DFT results

Compound, Space group, System, measured, Theory, Remark, Result
KYF4, R-3m, -, -, PET-MAD-S 1.6 (machine-learned potential), -, G_VRH 30.16 GPa; modulus of elasticity (Hill average) 76.86 GPa; stiffness matrix element C11 112.3 GPa; stiffness matrix element C12 51.46 GPa; stiffness matrix element C13 29.60 GPa; stiffness matrix element C33 79.26 GPa
potassium lanthanum ruthenium oxide KLaRu2O6, Amm2, -, -, PBEsol, -, ΔEf -1.73 eV/atom
hafnium nitride Hf4N3, I4/mmm, +0.5% biaxial strain in the (001) plane, -, PBEsol, -, density of states N(E) averaged over approximately EF ± 0.2 eV 0.441 states/eV per atom; strain-induced change in total energy 1.020 meV/atom; direction-averaged in-plane stress σip (positive for tension) 2.464 GPa
Na4Br3Cl, Pm-3m, -1% biaxial strain in the (001) plane, -, optB88-vdW, -, CBM effective mass 0.33 m0
thorium manganese silicide ThMn2Si2, I4/mmm, -, -, AM05, not the ground state; doubtful: it includes the strain energy of another functional's geometry, ΔEf -0.67 eV/atom
cobalt copper rhodium oxide CoCuRh4O8, F-43m, "-2.25% uniaxial strain along [001], other dimensions held", -, PBEsol, -, magnetic moment 0.25 Bohr magnetons per atom
cesium silver yttrium bromide Cs2AgYBr6, P4/mmm, -, -, PBE, doubtful: it includes the strain energy of another functional's geometry, ΔEf -1.64 eV/atom
ordered Mo0.5W0.5S0.5Se1.5, P3m1, +1.5% uniaxial strain along [0001], -, GLLB-SC, -, computed smallest direct gap 1.264 eV
calcium rhenium hydride CaReH9, P63/mmc, -, -, HSE06@PBE, -, computed smallest direct gap 4.457 eV
GeBi2Te4, -, free-standing 2D crystal, -, r2SCAN, -, E_vac − E_CBM 4.13 eV
wurtzite Si0.5Ge0.5, P63mc, -, -, PBEsol, -, G_VRH 56.93 GPa; modulus of elasticity (Hill average) 138.5 GPa; energy relative to the P-6m2 phase 5.72 meV/atom; ν (Hill average) 0.217; Vickers hardness HV from an empirical formula 8.596 GPa
Ru3Ni intermetallic, Immm, -, -, PBE, doubtful: it includes the strain energy of another functional's geometry, ΔEf 0.33 eV/atom
yttrium indium aluminum nitride Y2In3Al2N7, R3m, -, -, PBEsol, -, mean atomic volume 11.9 Å³/atom
AgNO3 (silver nitrate), R-3c, -, AgNO3 (Pbca): volume = 12.97 Å³/atom (diffraction), PBE+D3, doubtful: it relaxed to a cell whose proportions differ from the given one's by over 8%, mean atomic volume 12.9 Å³/atom
In2AlN2P, Pm, -, -, PET-OMat-S (machine-learned potential), -, lowest q = 0 optical phonon frequency ν_opt (minus sign if imaginary) 49.14 cm-1
C40 niobium disilicide, -, -1.5% uniaxial strain along [1-100], unstrained NbSi2 (P6222): volume = 14.60 Å³/atom (diffraction), PET-OMat-S (machine-learned potential), -, mean atomic volume 14.7 Å³/atom
zirconium cobalt phosphide ZrCoP, F-43m, -, -, PET-OMat-S (machine-learned potential), -, lowest q = 0 optical phonon frequency ν_opt (minus sign if imaginary) 259.4 cm-1
TiSi2O6, C2, -, -, PBE0, -, computed Eg 6.81 eV
BiAlO3, R3m, +1% biaxial strain in the (0001) plane, -, LDA, -, harmonic mean of the directional hole effective masses 1.387 m0; strain-induced change in total energy 2.880 meV/atom; direction-averaged in-plane stress σip (positive for tension) 4.212 GPa
tetragonal barium peroxide, -, -2% biaxial strain in the (110) plane, -, vdW-DF-cx, -, computed smallest direct gap 2.250 eV
ordered InTe0.25Se0.25S0.5, -, free-standing 2D crystal, -, PBEsol, -, harmonic mean of the directional hole effective masses 0.254 m0
Er3NiB5P2, Cmcm, -, -, PBE, -, unit cell dimension a 3.440 Å; unit-cell parameter b 16.74 Å; length of lattice vector c 9.816 Å
Sr4MoFe3O12, P4/mmm, -, -, PBEsol, -, magnetic moment 0.50 Bohr magnetons per atom
chromium cobalt boride CrCoB2, Amm2, -, -, PBE, -, mean atomic volume 8.1 Å³/atom